| Compound | Space group | experiment | Method | Result |
|---|---|---|---|---|
| Al3O3N | R-3m | - | r2SCAN meta-GGA | incompressibility 234 GPa |
| Al3SbTe6 | P31m, trigonal | - | r2SCAN+rVV10 | total magnetic moment per atom 0.00 μ_B/atom |
| Ba2Mn2Sb2O | P6_3/mmc, hexagonal | - | r2SCAN meta-GGA | maximum atomic magnetic moment μ_max 3.69 μB; net magnetization 0.00 T; energy of the lowest non-ferromagnetic order relative to the ferromagnetic state -100 meV per magnetic atom |
| gadolinium rhodium hydride (GdRh3H4) | Pm-3n, cubic | - | r2SCAN meta-GGA | total magnetic moment per atom 0.89 μ_B/atom |
| delta-TiCu | P4/mmm | volume = 14.08 Å³/atom (diffraction) | DFT (PBE) | atomic volume 14.3 Å³ per atom |
| titanium nitride (Ti4N) | C2/m, monoclinic | - | r2SCAN meta-GGA | crystal density 4.71 g/cm^3; energy of cohesion 5.57 eV/atom; total DOS at the Fermi energy 0.48 per eV per atom |
| niobium iridium boride (Nb2IrB2) | Pnnm, orthorhombic | - | DFT (PBE) | formation enthalpy -0.71 eV/atom |
| Lu-Mg-Co compound LuMgCo4 | F-43m, cubic | - | r2SCAN meta-GGA | total magnetic moment per atom 0.95 μ_B/atom |